Computed values

With PBEsol, we obtain for ordered Si0.5Sn0.5 in I-4m2 a mean atomic volume of 21.0 Å³/atom.
Calculations on ZrTi2Pt2NiGe3 in Imm2 with PBEsol yield a mean atomic volume of 17.0 Å³/atom.
With HSE06, we obtain for wolframite-type InNbO4 (+2% biaxial strain in the (001) plane) a mean atomic volume of 12.3 Å³/atom. When unstrained InNbO4 (P2/c) is measured, the volume is 11.96 Å³/atom (diffraction).
Calculations on ilmenite-type CuVO3 in R-3 (+3% uniaxial strain along [0001]) with MACE-MPA-0 (machine-learned potential) yield a mean atomic volume of 10.7 Å³/atom.
Calculations on AlBiO3 in C2/m (+2% biaxial strain in the (001) plane) with PET-OMat-S+D3(BJ) (machine-learned potential) yield a mean atomic volume of 12.4 Å³/atom.
Calculations on ordered ZnS0.125Se0.25Te0.625 in Pmm2 with PBEsol yield a mean atomic volume of 25.3 Å³/atom.
Calculations on double perovskite Ba2MnWO6 in Fm-3m with PBEsol (remark: not the ground state) yield a mean atomic volume of 13.5 Å³/atom.
With PBEsol, we obtain for LiNbIrAl in F-43m a mean atomic volume of 14.3 Å³/atom.
Calculations on CsCl-type CoSi (-1.6% uniaxial strain along [001]) with r2SCAN yield a mean atomic volume of 10.5 Å³/atom.
With PBEsol, we obtain for Ag2CuSiO4 in I-4 a mean atomic volume of 12.7 Å³/atom.
Calculations on Co6PtNi5 in Immm with MACE-MPA-0 (machine-learned potential) yield a mean atomic volume of 11.4 Å³/atom.
Calculations on Ba4Li8SnBiAs6 in I-42m with PBEsol yield a mean atomic volume of 22.5 Å³/atom.
With r2SCAN+rVV10, we obtain for CrFCl2 in Immm a mean atomic volume of 18.6 Å³/atom.
With PBEsol, we obtain for CoPd2 in Immm (+0.75% biaxial strain in the (001) plane) a mean atomic volume of 13.5 Å³/atom.
With PET-OMat-S (machine-learned potential), we obtain for Gd2CoAl4Si2 in I4/mmm a mean atomic volume of 18.3 Å³/atom.
Calculations on Sc6TeSSe in Cm with r2SCAN yield a mean atomic volume of 21.4 Å³/atom.
With PBEsol, we obtain for Pt2In3 in P-3m1 (-2% uniaxial strain along [11-20]) a mean atomic volume of 19.6 Å³/atom.
With r2SCAN, we obtain for Sn3Hg3Se2Te4 in C2/m (C2/m order with 50% unlike pairs) a mean atomic volume of 29.1 Å³/atom.
Calculations on CsAlTe2 in Immm (at 8 GPa) with MACE-MPA-0 (machine-learned potential) yield a mean atomic volume of 31.4 Å³/atom.
With r2SCAN+D3(BJ), we obtain for ordered In0.25Ga0.75S in R3m a mean atomic volume of 22.7 Å³/atom.
With HSE06+D3, we obtain for C9H7N3OSe in P-1 a mean atomic volume of 10.9 Å³/atom.
Calculations on LuV4Cu3O12 in Im-3 with PBEsol (remark: doubtful) yield a mean atomic volume of 9.4 Å³/atom.
Calculations on PbMg2S3 in P3m1 with LDA yield a mean atomic volume of 25.0 Å³/atom.
Calculations on InB3N3P in Amm2 (at 4 GPa) with GFN1-xTB (tight binding) (remark: doubtful: it relaxed to a cell whose proportions differ from the given one's by over 8%) yield a mean atomic volume of 13.8 Å³/atom.